Calculated properties

When trigonal ordered NbS1.5Se0.5 in P3m1, trigonal (+2% (0001) biaxial strain) is calculated with r2SCAN, the electronic DOS in a window of about ±0.2 eV centered on the Fermi energy is 0.890 states/eV per atom. We ran LDA on alpha-SnSe in Pnma, orthorhombic (+1.2% (100) biaxial strain) and found that its volume per atom is 26 A^3/atom. Measurements on unstrained SnSe (Fm-3m) find a volume of 27.27 Å³/atom (diffraction). When monoclinic lithium bismuth oxide (LiBiO3) in P2_1/c, monoclinic is calculated with PET-MAD-S 1.6 (machine-learned potential), the volume per atom is 13 A^3/atom. When orthorhombic BN in Fmm2, orthorhombic (+1.2% strain applied along the [100] axis) is calculated with LDA (remark: without LO-TO splitting), the top zone-centre optical mode is 1377 1/cm. In the lab, unstrained BN (hexagonal, AA' stacking, P63/mmc) shows a highest zone-centre phonon of 1367 cm⁻¹ (infrared spectroscopy). We ran LDA on In2GaP3 in Imm2 (+0.75% uniaxial strain along [100]) and found that its electron effective mass m* is 0.07 mₑ. When PdSe2 in Pa-3 is calculated with PBE, the electronic DOS in a window of about ±0.4 eV centered on the Fermi energy is 0.577 states/eV per atom. When monoclinic Zn2SO in Cm, monoclinic (+3% shear deformation between [001] and [100]) is calculated with PBEsol, the hole effective mass (harmonic mean over directions) is 0.428 mₑ, the strain-induced change in total energy is 1.345 meV/atom and the shear stress is 0.947 GPa. When rhombohedral Mg4SnSe4Te in R3m, rhombohedral is calculated with rev-vdW-DF2, the hole effective mass (harmonic mean over directions) is 0.611 mₑ. We ran WC on trigonal barium strontium titanium oxide (Ba2SrTi3O9) in P-3m1, trigonal (remark: doubtful: it includes the strain energy of another functional's geometry) and found that its ΔEf is -3.2 eV/atom. We ran PBE on trigonal ordered ScIn0.5Ga0.5O3 in P-3m1, trigonal (+0.75% strain applied along the [0001] axis) and found that its average transverse strain is -0.129 %. When rhombohedral tantalum ruthenium nickel silicide (Ta2RuNiSi2) in R-3m, rhombohedral is calculated with PET-OMat-S (machine-learned potential), the C44 is 61.93 GPa, the isotropic Poisson ratio (VRH) is 0.357, the longitudinal sound speed in the polycrystalline material is 4.862 km/s, the transverse wave speed cT in a polycrystalline solid is 2.292 km/s and the Debye temperature from elastic constants is 300.8 K. We ran r2SCAN on an isolated sheet of ordered AlSe0.75S0.25 and found that its VBM depth below vacuum is 6.1 eV. We ran r2SCAN on monoclinic SiZr2TiO8 in C2/m, monoclinic (remark: doubtful: it includes the strain energy of another functional's geometry) and found that its ΔEf is -3.3 eV/atom. We ran LDA on D022 VAl3 and found that its bulk elastic modulus is 133 GPa. When monoclinic magnesium lanthanum titanium oxide (MgLa2TiO6) in P2_1/c, monoclinic (-3% (001) biaxial strain) is calculated with PET-MAD-S 1.6 (machine-learned potential), the strain-induced change in total energy is 20.04 meV/atom and the ⟨σ∥⟩ (tension positive) is -8.978 GPa. We ran LAK on Ga4PAs3 in R3m and found that its calculated band-gap energy is 1.3 eV. Experimentally, Ga4PAs3 (alloy, F-43m) has a band gap of 1.72 eV (film, photoluminescence).